Calculated properties

At the DFT (r2SCAN) level, wurtzite CdO (P63mc) (remark: without LO-TO splitting) shows a highest phonon wavenumber at q = 0 (without LO–TO splitting) of 437 cm-1. In experiments on CdO (rocksalt, Fm-3m), the highest zone-centre phonon is 262 cm⁻¹ (infrared measurements).

At the hybrid DFT (HSE06) level, Nb₂Pt₃ (Immm, #71) (remark: without LO-TO splitting) shows a highest phonon wavenumber at q = 0 (without LO–TO splitting) of 224 cm-1.

According to DFT (PBEsol), V₃Zn₆Al₂Ga (C2/m, #12) (remark: without LO-TO splitting) has a highest phonon wavenumber at q = 0 (without LO–TO splitting) of 354 cm-1.

At the MACE-MPA-0 (machine-learned potential) level, NaHSe (sodium hydrogen selenide) (R3̄m, #166) (remark: without LO-TO splitting) shows a highest phonon wavenumber at q = 0 (without LO–TO splitting) of 2381 cm-1.